Task: estimate the PBEsol result for BeZnGe2Bi4 [I-4].
Answer: density of states within about 0.2 eV of the Fermi energy 0.107 states/eV per atom

Q: What does HISS+SOC give for TaN [P-62m]?
A: The density of states within about 0.2 eV of the Fermi energy is 0.060 states/eV per atom.

Task: estimate the r²SCAN result for Pd [Fm-3m] (+1.6% (110) biaxial strain).
Answer: density of states within about 0.2 eV of the Fermi energy 2.151 states/eV per atom, avg. Fermi velocity vF 2.899 10⁵ m/s, ħω_p (directional average) 7.249 eV, ρ0λ averaged over transport directions 4.552 10⁻¹⁶ Ω m², total energy per atom referenced to zero strain 5.123 meV/atom and mean in-plane stress σ∥ (positive = tensile) 3.623 GPa
When unstrained Pd (Fm-3m) is measured, the plasma energy is 5.5 eV.

Task: estimate the SG4 result for La3SnC [Imm2] (in the unit cell of La3SnO).
Answer: density of states within about 0.2 eV of the Fermi energy 0.797 states/eV per atom

Q: What does PBEsol+D3(BJ)+SOC give for Ga4NSb3 [Pmm2]?
A: The density of states within about 0.2 eV of the Fermi energy is 0.104 states/eV per atom.

Q: What does PBEsol+SOC give for Co2FeAl [Fm-3m] (-1.2% [001] uniaxial strain)?
A: The density of states within about 0.2 eV of the Fermi energy is 0.308 states/eV per atom, the maximum spin magnetic moment on a single atom is 2.699 μB and the maximum absolute local orbital moment is 0.051 μB.
When CoFe0.5Al0.5 (Pm-3m) is measured, the ordered moment is 2.68 μB (film, 10 nm, for Fe, 300 K, XMCD sum rules).

Task: estimate the AM05 result for RuPtO4 [Cmmm].
Answer: density of states within about 0.2 eV of the Fermi energy 0.639 states/eV per atom

Q: What does PBEsol give for Ta4FeCo [I422] ([110], [001] shear strain component = +3%)?
A: The density of states within about 0.2 eV of the Fermi energy is 1.000 states/eV per atom, the total energy per atom referenced to zero strain is 2.810 meV/atom and the shear stress component is 2.004 GPa.

Task: estimate the r²SCAN result for ZrIrZnIn [F-43m] (+1% [110] uniaxial strain).
Answer: density of states within about 0.2 eV of the Fermi energy 0.178 states/eV per atom, avg. Fermi velocity vF 2.660 10⁵ m/s, total energy per atom referenced to zero strain 0.205 meV/atom and uniaxial tensile stress (negative in compression) 0.476 GPa

Q: What does HSE06 give for CuAu2In [P4/mmm]?
A: The density of states within about 0.2 eV of the Fermi energy is 0.236 states/eV per atom and the avg. Fermi velocity vF is 13.82 10⁵ m/s.

Task: estimate the r²SCAN result for SrAg2Sn3 [P6/mmm].
Answer: density of states within about 0.2 eV of the Fermi energy 0.394 states/eV per atom, Hill-averaged shear modulus GH 8.55 GPa, Young's modulus (Voigt–Reuss–Hill average) 24.37 GPa, elastic tensor component C11 59.24 GPa, elastic tensor component C12 49.89 GPa and elastic tensor component C13 40.53 GPa

Q: What does SOGGA11 give for TaMo7 [P4/mmm]?
A: The density of states within about 0.2 eV of the Fermi energy is 0.538 states/eV per atom.

Task: estimate the PBEsol+SOC result for Cu2MoBr6 [R-3] (ε_biax = +2.4% in the (0001) plane, all other strains zero).
Answer: density of states within about 0.2 eV of the Fermi energy 0.525 states/eV per atom, maximum spin magnetic moment on a single atom 1.806 μB and maximum absolute local orbital moment 0.065 μB

Task: estimate the LDA result for Ti2HfRh3 [P4/mmm].
Answer: density of states within about 0.2 eV of the Fermi energy 0.986 states/eV per atom

Task: estimate the optB88-vdW result for TaW2N3 [R32].
Answer: density of states within about 0.2 eV of the Fermi energy 0.474 states/eV per atom

Task: estimate the r²SCAN result for NbHfCN [I-4m2].
Answer: density of states within about 0.2 eV of the Fermi energy 0.267 states/eV per atom